Calculated properties

- tin disulfide (SnS2) (No. 87): PBEsol volume per atom 26.5 Å3/atom
- Cd3Te3O10 (P21): PBEsol average electron effective mass 1.32 m_e
- ordered CdS0.6Se0.4 (No. 160): PBEsol E_f -0.59 eV atom⁻¹
- Nb4CN2 (I4/mmm), +0.75% biaxial strain in the (001) plane: r²SCAN lattice constant a 4.454 Å, unit cell dimension c 8.671 Å, density 7.946 g cm⁻³, average nearest-neighbour interatomic distance 2.144 Å, shortest N nearest-neighbour distance 2.168 Å, maximum first-shell N–neighbour separation r_max 2.228 Å
- MgZnHgTe3 (No. 44), (001) plane strained biaxially by +2%: SCAN harmonic mean of the directional hole effective masses 0.200 m_e
- willemite-II silicon nitride, at p = 8 GPa: GFN1-xTB (tight binding) volume per atom 10.1 Å3/atom; vs measured: Si3N4 (P63/m) at ambient pressure: volume 10.40 Å³/atom (295 K, diffraction)
- K5AuCSe (No. 160): SevenNet-0 (machine-learned potential) C11 16.81 GPa, C12 7.29 GPa, C13 1.45 GPa, C33 10.24 GPa, C44 0.00 GPa
- ZnInGaTe4 (No. 5), (001) plane strained biaxially by -1.5%: PET-OMat-S (machine-learned potential) strain-induced change in total energy 3.040 meV per atom, average of the two in-plane principal stresses (tension taken as positive) -1.032 GPa
- Pb2TiSnO6 (Amm2), +3.6% shear strain between [010] and [001]: TPSS (remark: doubtful: the cells may differ in a second way, such as a distortion that only some of them made, so their differences needn't come from the stated change) average electron effective mass 0.36 m_e
- MgFeSiO4 (No. 62): PBE+U total magnetic moment per atom 0.00 μ_B/atom
- ZrN (Fm-3m), on the lattice of TiN: rSCAN theoretical E_gap 0.00 eV; vs measured: unstrained ZrN (phase not stated): band gap 0 eV (metallic, no gap)
- Sn3S2Te (No. 164): PET-MAD-S 1.6 (machine-learned potential) (remark: without LO-TO splitting) maximum zone-center phonon frequency (no LO-TO splitting) 186 cm-1
- copper (Cu), +2% biaxial (001) strain at constant perpendicular cell length: PBEsol theoretical E_gap 0.00 eV; vs measured: unstrained Cu (Fm-3m): band gap 0 eV (a metal, no gap)
- Na5LiS6 (Amm2), at 2 GPa: PBE theoretical direct gap Eg,dir 1.612 eV
- ordered Hf0.5Ti0.5N (No. 123): PET-OMat-S (machine-learned potential) E_f -1.78 eV atom⁻¹
- Ni2In3 (P-3m1), -2% biaxial strain in the (0001) plane: LDA DOS within ~0.2 eV of EF 0.309 states/eV per atom, average of the two in-plane principal stresses (tension taken as positive) -5.001 GPa
- ordered In0.75Ga0.25Te0.25Se0.75 (No. 8), uniaxial [001] strain of +2%: LAK average electron effective mass 0.12 m_e
- CuInW2O8 (No. 15): PBE (remark: doubtful: it includes the strain energy of another functional's geometry) E_f -1.77 eV atom⁻¹
- CdS (I-4m2), on the lattice of MnS: PBE harmonic mean of the directional hole effective masses 0.311 m_e, frequency of the highest optical mode at Γ in the computed cell 384.7 cm-1; vs measured: unstrained CdS (P63mc): hole mass 0.8 m_e (density-of-states)
- NaCuO (No. 139): r²SCAN volume per atom 14.9 Å3/atom; vs measured: volume 15.27 Å³/atom (diffraction)
- ordered Mg0.5Zn0.5Te (No. 160): r²SCAN E_f -0.79 eV atom⁻¹
- BaFe2ZrO6 (No. 123): PBEsol E_f -2.08 eV atom⁻¹
- ordered Sn0.25Ge0.375Si0.375 (No. 8), uniaxial [100] strain of +1%: GFN1-xTB (tight binding) strain-induced change in total energy 0.814 meV per atom, applied uniaxial stress (σ > 0 for tension) 1.000 GPa
- orthorhombic palladium monogermanide: PET-OMat-S (machine-learned potential) volume per atom 16.6 Å3/atom; vs measured: volume 15.75 Å³/atom (diffraction)
- Hf4CN3 (No. 12), (001) plane strained biaxially by -1.5%: PBE DOS within ~0.2 eV of EF 0.256 states/eV per atom, average of the two in-plane principal stresses (tension taken as positive) -8.726 GPa
- Bi2Sb2Se3Te3 (Cm): PBE+D3(BJ) theoretical E_gap 0.00 eV
- ZrPt3Si3Ge (Pm): PET-MAD-S 1.6 (machine-learned potential) E_f -0.57 eV atom⁻¹
- Ba3HfZr2O9 (Cmmm), +3% biaxial strain in the (001) plane: HSE06@PBE theoretical E_gap 4.88 eV
- boron nitride (BN), atomically thin sheet: r2SCAN+rVV10 theoretical direct gap Eg,dir 5.423 eV
- YAl4N5 (No. 139): PET-OMat-S (machine-learned potential) (remark: without LO-TO splitting) maximum zone-center phonon frequency (no LO-TO splitting) 806 cm-1
- SrMnCO2 (Pmmm): PBEsol maximum first-shell O–neighbour separation r_max 1.977 Å
- Ni2In-type rubidium sulfide: HSE06@PBE theoretical direct gap Eg,dir 3.165 eV